DFT results

calomel (mercury(I) chloride) by r²SCAN+D3(BJ) => lattice constant c 11.04 Å, density 7.193 g/cm³, mean distance to the nearest neighbour 2.458 Å, shortest distance from Hg to its first shell of neighbours 2.458 Å, longest distance from Hg to its first shell of neighbours 2.570 Å [observed: a = 4.482, c = 10.91 Å (β), density = 7.15 g/cm³ (298 K)]
Ruddlesden-Popper barium orthoplumbate in I4/mmm, #139 by PBEsol => static dielectric constant 30.3
Re₂MoO₉ in Cmmm, #65 by SevenNet-0 (machine-learned potential) (remark: without LO-TO splitting) => highest zone-center phonon frequency 728 cm⁻¹
In₂GaP₃ in I4̄m2, #119, (110)-plane biaxial strain: -3%, cell clamped out of plane by WC => calculated smallest direct gap 1.050 eV
W2Mo in P-3m1, +1.5% biaxial strain in the (0001) plane by EAM (force field) => energy relative to the unstrained cell 11.42 meV/atom, mean in-plane stress, positive in tension 7.587 GPa
TiV₃O₆ in R3, #146, (0001)-plane biaxial strain: +1%, cell clamped out of plane by MACE-MPA-0 (machine-learned potential) => energy relative to the unstrained cell 2.867 meV/atom, mean in-plane stress, positive in tension 4.169 GPa
Ge₇SiC₈ in P3m1, #156, -0.8% equibiaxial strain in (0001) by rev-vdW-DF2 => strain normal to the (0001) plane 0.108 %
GeSnS3Se in P3m1 by PET-OMAD-S+D3(BJ) (machine-learned potential) => volume 20.1 Å³ per atom
alpha-quartz germania by PW91 (remark: doubtful: it includes the strain energy of another functional's geometry) => energy relative to the Pbcn structure -36.10 meV/atom
Sc₆InN₇ in Immm, #71, [010] axis strained uniaxially by -4.5% by PET-MAD-S 1.6 (machine-learned potential) => energy relative to the unstrained cell 30.15 meV/atom, uniaxial stress, positive in tension -19.91 GPa
SrBa₂F₆ in P3̄m1, #164 by HSE06@PBE => calculated smallest direct gap 8.946 eV
CoAuSn₂ in P3̄m1, #164, using the CoCuSn₂ cell parameters by AM05+SOC => density of states within about 0.2 eV of the Fermi level 0.487 states/eV per atom, mean Fermi velocity 6.813 10⁵ m/s
CaPbHf₂O₆ in Amm2, #38 by MACE-MPA-0 (machine-learned potential) (remark: without LO-TO splitting) => highest zone-center phonon frequency 748 cm⁻¹
Ti2NiCN2 in P3m1 by PET-OMat-S (machine-learned potential) => volume 10.2 Å³ per atom
Cr₅Te₈ in C2/m, #12, +1% equibiaxial strain in (001) by PBE => density of states within about 0.4 eV of the Fermi level 0.332 states/eV per atom, spin polarisation near the Fermi level 19.95 %, largest spin moment on one atom 3.324 μB
titanium dioxide in Pnma, #62 by HSE03 => calculated smallest direct gap 4.563 eV [observed: TiO2 (anatase, I41/amd): smallest direct gap = 3.5 eV]
K2WOF4 in Cmcm by CHGNet 0.3.0 (machine-learned potential) => lowest optical phonon at the zone centre (negative if imaginary) -56.99 cm⁻¹
MnN in I-4m2 by LAK => net magnetic moment 0.00 μB per atom
zirconium titanate in Cmmm, #65, [010] axis strained uniaxially by +0.75% by PBEsol => calculated smallest direct gap 2.244 eV [observed: unstrained ZrTiO4 (alloy, Pbcn): band gap = 3.65 eV (diffuse reflectance at room temperature)]
Fe3Ni2 in P4/mmm, +2% biaxial strain in the (001) plane, other dimensions held by PBEsol (remark: doubtful) => energy relative to the unstrained cell 10.23 meV/atom
RuTi in Pm3̄m, #221, using the RuZr cell parameters by PBEsol => calculated band gap 0.00 eV [observed: unstrained RuTi (B2, Pm-3m): band gap = 0 eV (a metal, no gap)]
RhCo in P6̄m2, #187 by PBEsol => formation energy 0.07 eV per atom
hcp Co in P63/mmc, -1.2% biaxial strain in the (0001) plane by PBEsol => lowest optical phonon at the zone centre (negative if imaginary) 162.8 cm⁻¹
Al₆Te₇ in P2₁/m, #11 by LDA => density of states within about 0.4 eV of the Fermi level 0.182 states/eV per atom